First-principles data

Ca2Ga3Zn in Cm was studied in PET-OMAD-S (machine-learned potential), where its formation energy equals -0.51 eV atom⁻¹. Within PET-OMAD-S (machine-learned potential), Mo3IrRhAl3 in P3m1 is found to have a C44 of 66.88 GPa, a Poisson's ratio (Hill) of 0.330, a polycrystalline P-wave velocity of 5.814 km/s, a transverse elastic wave velocity in the polycrystal of 2.927 km/s and an elastic Debye temperature θD of 392.8 K. Al4 Ga1 Sb5 in I-4, tetragonal was studied in GW (G0W0 from PBEsol), where its computed energy gap equals 1.47 eV. In experiments on Al0.8Ga0.2Sb (alloy, F-43m), the band gap is 1.49 eV (300 K, cast ingot, p-type 8.6e17 to 2.8e18 cm-3, optical). F6 Ge1 In1 Li1 in P312, trigonal was studied in HSE06, where its computed energy gap equals 4.92 eV. Au2 Mg1 Sn1 Sr1 in I-4m2, tetragonal (lattice parameters set to SrAu₂ZnSn values) was studied in PBEsol, where its average DOS within approximately ±0.2 eV of the Fermi level equals 0.544 states/eV per atom, its polarization-averaged intraband plasma energy equals 5.144 eV, its bare in-plane plasma frequency ωp,ab equals 5.140 eV, its c-axis Drude plasma frequency equals 5.154 eV, its directionally averaged resistivity–mean free path product equals 12.97 10⁻¹⁶ Ω m² and its basal-plane ρλ equals 12.21 10⁻¹⁶ Ω m². Within r2SCAN+rVV10+SOC, Al1 B1 Ga2 P4 in P3m1, trigonal is found to have a computed energy gap of 0.92 eV. Au1 Ni1 Pd1 Sn2 in P3m1, trigonal (+0.5% (10-10) biaxial strain) was studied in MACE-MPA-0 (machine-learned potential), where its E_strain equals 0.320 meV per atom and its average in-plane stress (σxx + σyy)/2 (tensile > 0) equals 0.549 GPa. Br1 H1 S1 Sr1 in P6₃mc, hexagonal was studied in PET-OMat-S (machine-learned potential), where its lowest zone-center optical phonon frequency (negative if imaginary) equals 12.00 1/cm. Zn2BiSbO6 in R-3 was studied in HSE06 (remark: without LO-TO splitting), where its ω_max(Γ) equals 678 1/cm. Within r2SCAN, Cu2 Hg1 Pb1 S4 in I-42m, tetragonal (pressurized to 3 GPa) is found to have a computed energy gap of 0.00 eV. Within r2SCAN, Al1 As4 Ga2 In1 in R3m, rhombohedral is found to have a formation energy of -0.46 eV atom⁻¹. Within PBEsol, B2 CoFe is found to have a V/N of 11.0 A^3/atom. Experiment gives it a volume of 11.66 Å³/atom (diffraction). Within MACE-MPA-0 (machine-learned potential), Pb3O4 in P21/c (remark: doubtful: it includes the strain energy of another functional's geometry) is found to have a formation energy of -1.14 eV atom⁻¹. When Pb3O4 (red lead, P42/mbc) is measured, the formation enthalpy is -171.7 kcal/mol (298 K). Within r2SCAN+D3(BJ), Ag2 Ra1 S4 Si1 in I-42m, tetragonal is found to have a low-frequency dielectric constant of 9.6. Within HSE12s+SOC, Ge8 S1 Se3 Te4 in R-3m, rhombohedral is found to have a computed energy gap of 0.32 eV. Within r2SCAN, Mo3 Ti1 in Cmcm, orthorhombic (lattice parameters set to TiV₃ values) is found to have a mean NN distance of 2.615 Å and a Mo-site bond distance averaged over the first neighbor shell of 2.806 Å. MoNi4 in I4/m (+3% biaxial strain in the (001) plane) was studied in HISS, where its V/N equals 11.3 A^3/atom. As measured, unstrained MoNi4 (I4/m) has a volume of 11.66 Å³/atom (diffraction). Ag1 Ba2 Cu3 O4 in C2/m, monoclinic (pressurized to 4.5 GPa) was studied in MVS, where its computed energy gap equals 1.90 eV. Within r2SCANh, K1 La1 O2 in P6₃/mmc, hexagonal is found to have a computed energy gap of 5.04 eV. Within HISS, Cd3Mg2Se2Te3 in R3m is found to have a V/N of 31.6 A^3/atom. Within r2SCAN, gallium(III) antimonide in R-3m, rhombohedral is found to have a formation energy of -0.15 eV atom⁻¹. Measurements on GaSb (F-43m) find a formation enthalpy of -45.91 kJ/mol (298 K, tin solution calorimetry). 2H delafossite YCuO₂ was studied in PBEsol, where its a-axis length equals 3.512 Å, its lattice parameter c equals 11.29 Å, its mass density equals 5.082 g cm⁻³, its mean NN distance equals 1.921 Å and its mean bond length at the Y site for 6-fold coordination equals 2.268 Å. In the lab, YCuO2 (P63/mmc) shows a = 3.522, c = 11.42 Å (powder). Within r2SCAN, K2PdO2 in Immm is found to have a V/N of 16.1 A^3/atom. Within PBEsol, Hf1 La1 Na1 O4 in P4/nmm, tetragonal (remark: doubtful: the cell is unstable against strain in DFT) is found to have a C11 of 181.0 GPa, a C12 of 36.82 GPa, a C13 of 93.27 GPa, a C33 of 156.9 GPa and a C44 of -54.22 GPa. Cs1 Ga1 Te2 in P-1, triclinic was studied in PET-OMAD-S (machine-learned potential) (remark: doubtful), where its B0 equals 11 GPa. Within r2SCAN, Ni2 Ta3 W1 in Fmm2, orthorhombic is found to have a mean bond length at the Ta site for 15-fold coordination of 2.957 Å. NbHf5C6 in P-3m1 was studied in r2SCAN+SOC, where its formation energy equals -1.08 eV atom⁻¹. Rb4 Se1 Te1 in R-3m, rhombohedral (-3.6% biaxial strain parallel to (11-20), zero out-of-plane strain) was studied in GW (G0W0 from r2SCAN), where its computed direct gap Eg,dir equals 3.584 eV. C6 Nb1 Ta4 Ti1 in C2/m, monoclinic was studied in PET-OMAD-S (machine-learned potential), where its V/N equals 10.8 A^3/atom. Pb2 S5 Se1 Zr1 in P3m1, trigonal was studied in HSE06+D3(BJ), where its C13 equals 18.66 GPa, its C33 equals 42.45 GPa, its C44 equals 8.88 GPa and its Poisson's ratio (Hill) equals 0.286. Ca1 Pt2 Sn1 Ti1 in I-4m2, tetragonal was studied in rev-vdW-DF2, where its computed energy gap equals 0.00 eV. Within HSE12s+SOC, In7 Sn2 in P-31m, trigonal is found to have a V/N of 26.7 A^3/atom.